With vdW-DF2, we obtain for Cs2ZnSn3Se8 (space group P2_12_12_1, No. 19) an average volume per atom of 37 Å³ per atom. Measurements on it find a volume of 32.44 Å³/atom (293 K, diffraction).